rhombohedral Al2Ca3S6 [R3] by HSE06 hybrid DFT -> calculated E_g^dir 3.310 eV
tetragonal K2Se4TaTl [I-42m], keeping the Rb2TlTaSe4 lattice by HSE06 hybrid DFT -> calculated E_g^dir 3.035 eV
monoclinic BaP4 [P21/c] by SCAN0 -> calculated E_g^dir 1.745 eV
tetragonal ordered Ge0.25Si0.75 [P-4m2], uniaxial [100] strain of +1.6% by HSE06 hybrid DFT -> calculated E_g^dir 1.016 eV
monoclinic ordered AlI0.5Br0.5 [C2/m], keeping the Ga2IBr lattice by HSE06+D3(BJ) -> calculated E_g^dir 1.297 eV
monoclinic O4PbSi [P2/c] by DFT (PBEsol) -> calculated E_g^dir 0.818 eV
monoclinic Au2GeSe3 [Cc] by HSE06 hybrid DFT -> calculated E_g^dir 1.697 eV
tetragonal As2CdSi [P-4m2] by HSE06 hybrid DFT (remark: doubtful) -> calculated E_g^dir 0.289 eV [measured: As2CdSi (I-42d): band gap 1.6 eV]
orthorhombic ordered In0.5Al0.5P0.5As0.5 [Pmc21] by B3PW91 -> calculated E_g^dir 2.256 eV
AlN [F-43m], +1.5% uniaxial strain along [111] by PBE0 -> calculated E_g^dir 6.353 eV [measured: AlN (F-43m): smallest direct gap 5.93 eV (film, spectroscopic ellipsometry)]
CuNbO3 [R-3] by HSE06 hybrid DFT -> calculated E_g^dir 2.747 eV [measured: CuNbO3 (C2/m): smallest direct gap 2.09 eV (powder, diffuse reflectance)]
rhombohedral CaO6Sc2Zr [R3] by HSE03 -> calculated E_g^dir 5.913 eV
half-Heusler HfPdSn [F-43m], +1.2% biaxial strain in the (111) plane by DFT-LDA -> calculated E_g^dir 1.174 eV
tetragonal K2O4RbRe [I-4], (001) biaxial strain, ε = -0.8% by HSE06 hybrid DFT -> calculated E_g^dir 3.461 eV, strain-induced change in total energy 0.518 meV atom⁻¹, average of the two in-plane principal stresses (tension taken as positive) -0.525 GPa
YHCl2 [P63/mmc] by HSE06+D3(BJ) -> calculated E_g^dir 5.335 eV
cubic ordered FrBa0.5Sr0.5F3 [Fm-3m], (111) plane strained biaxially by +2%, remaining dimensions unchanged by HISS -> calculated E_g^dir 8.328 eV, strain-induced change in total energy 4.820 meV atom⁻¹, average of the two in-plane principal stresses (tension taken as positive) 1.544 GPa